Calculated properties

formula	symmetry	case	theory	result	observed
LaFe₃CoB₄	Pc	spin polarization neglected	r2SCAN	bulk modulus 224 GPa	-
CoOsS₄	P2₁/c	-	r2SCAN	largest atomic moment 1.18 μB; magnetisation 0.13 T; size of the spin polarisation at Fermi level 97 %; lead of parallel spins over the best other order 28 meV per magnetic atom	-
Gd2Be2O5	C2/c	-	r2SCAN	largest atomic moment 6.85 μB; magnetisation 0.00 T; lead of parallel spins over the best other order -3 meV per magnetic atom	-
Al₃CrO₆	P1̄	-	r²SCAN+U	volume 9 Å³ per atom	-
Tl₃NbSe₄	I4̄3m	element: Tl	r²SCAN, harmonic	lowest optical phonon at Γ (negative if imaginary) by r2SCAN 28 cm⁻¹; highest phonon at Γ without the LO shift by r2SCAN 312 cm⁻¹; lowest phonon among the waves that double the cell (negative if imaginary) by r2SCAN 5 cm⁻¹; most imaginary phonon (negative, or 0 if there is none) by r2SCAN 0 cm⁻¹; top of the phonon spectrum by r2SCAN 320 cm⁻¹; mean phonon frequency by r2SCAN 99 cm⁻¹	-
AgAsTeO₆	R3	-	HSE06	calculated band gap 2.5 eV	-
IrIn₄	P4/mmm	-	r2SCAN	volume 25 Å³ per atom	-
Cs₂FeO(PO₄)	Ama2	-	r²SCAN+U	calculated least direct gap 3.34 eV	-
Na₄Bi₂HgO₈	P1̄	-	r2SCAN	formation energy -1.3 eV per atom	-
CaEuAs	R3m	-	r2SCAN	formation energy -1.0 eV per atom	-
L21 Co₂HfAl	-	-	r2SCAN	net magnetic moment 0.0 μB per atom	saturation moment per atom = 0.205 μB
LuPaO₄	C2/m	-	r2SCAN	volume 13 Å³ per atom	-
PaCu2Ge2	C2/m	-	r2SCAN	bulk modulus 122 GPa	-
BaSi₆ON₈	Imm2	-	r2SCAN	net magnetic moment 0.0 μB per atom	-
Y₁₂Ni₅Pd₂	Imm2	-	r2SCAN	net magnetic moment 0.2 μB per atom	-
AlCrSbO₆	P4₂nm	-	r²SCAN+U	largest atomic moment 1.76 μB; magnetisation 0.00 T; lead of parallel spins over the best other order -2 meV per magnetic atom	-